Calculated properties

Compound, Symmetry, System, Method, Remark, Highest Γ-point phonon frequency [cm^-1], measured
La3CSb, Pm-3m, -, PET-MAD-S 1.6 (machine-learned potential), without LO-TO splitting, 203, -
LuTaS4, C2/c, +0.5% uniaxial strain along [001], HSE12+SOC, without LO-TO splitting, 449, -
Sr6Ca2N4Se, R3m, +0.8% biaxial strain in the (0001) plane, PBEsol, without LO-TO splitting, 425, -
manganese aluminum, "Pm-3m, cubic", -1% biaxial strain in the (111) plane, PBEsol, without LO-TO splitting, 362, -
Ge5SSeTe3, R3m, -, HSE06, without LO-TO splitting, 308, -
zinc metastannate, "Amm2, orthorhombic", on the lattice of ZnGeO3, PBE0+SOC, without LO-TO splitting, 880, -
gallium(II) sulfide, "R-3m, rhombohedral", +1.5% shear strain between [11-20] and [0001], rVV10, without LO-TO splitting, 343, "GaS (3R rhombohedral R-3m): highest zone-centre phonon = 362 cm⁻¹ (film, Raman)"
Al₂InZn₂, "I4/mmm, tetragonal", -, PET-MAD-S 1.6 (machine-learned potential), without LO-TO splitting, 310, -